Volume, by material and method

### half-Heusler YAuPb
| source | value | notes |
|---|---|---|
| r2SCAN+rVV10 | 25.77 Å³/atom | calculated |
| r2SCAN meta-GGA | 26.16 Å³/atom | calculated |
| PET-MAD-S 1.6 (machine-learned potential) | 26.21 Å³/atom | calculated |
| MACE-MPA-0 (machine-learned potential) | 26.94 Å³/atom | calculated |
| DFT (PBEsol) | 25.42 Å³/atom | calculated |
| DFT-LDA | 24.69 Å³/atom | calculated |
| DFT (PBE) | 26.78 Å³/atom | calculated |
| PET-OMAD-S (machine-learned potential) | 25.49 Å³/atom | calculated |
| expt. | 25.39 Å³/atom | diffraction |

### V3O5 (C2/c)
| source | value | notes |
|---|---|---|
| r2SCAN+U | 12.13 Å³/atom | calculated |
| expt. | 10.17 Å³/atom | diffraction |

### VO2(M2)
| source | value | notes |
|---|---|---|
| r2SCAN+U | 9.88 Å³/atom | calculated |
| expt. | 11.42 Å³/atom | diffraction |

### B2 TmIr
| source | value | notes |
|---|---|---|
| r2SCAN meta-GGA | 18.9 Å³/atom | calculated |
| expt. | 18.85 Å³/atom | diffraction |